Compound; Symmetry; System; Functional; Remark; Result; lab value
tetragonal Ag2BaSi2; No. 139; (110) plane strained biaxially by +1%; PET-OMat-S (machine-learned potential); -; lowest optical phonon at the zone centre (negative if imaginary) 67.26 cm⁻¹; -
cubic PdSe2; No. 205; at a pressure of 8 GPa; PET-OMAD-S (machine-learned potential); without LO-TO splitting; highest zone-center phonon 220 cm-1; PdSe2 (orthorhombic puckered pentagonal layered, Pbca) at ambient pressure: highest zone-centre phonon 271.5 cm⁻¹ (300 K, Raman)
cubic GaCoOsHf; No. 216; at the lattice parameters of HfFeCoGa; r²SCAN; without LO-TO splitting; highest zone-center phonon 256 cm-1; -
tetragonal CuAgAu; No. 107; -; r2SCAN+SOC; -; "density of states within about 0.2 eV of the Fermi level 0.280 states/eV per atom; mean Fermi velocity 10.87 10⁵ m/s"; -
trigonal GaBNP; No. 156; (10-10) plane strained biaxially by -3%; r²SCAN; -; calculated smallest direct gap 0.739 eV; -
WMoS3Se; P3m1; +1.2% uniaxial strain along [0001]; LDA; -; calculated band gap 0.75 eV; -
tetragonal AuIr2Ti; No. 123; at the lattice parameters of TiIr2Cu; r²SCAN; -; "resistivity times mean free path, ρλ (in the basal plane) 9.528 10⁻¹⁶ Ω m²; resistivity times mean free path, ρλ (along c) 12.04 10⁻¹⁶ Ω m²"; -
monoclinic AlGa3N3As; No. 6; (001) plane strained biaxially by -1.2%; HSE06; -; volume 13.3 Å³/atom; -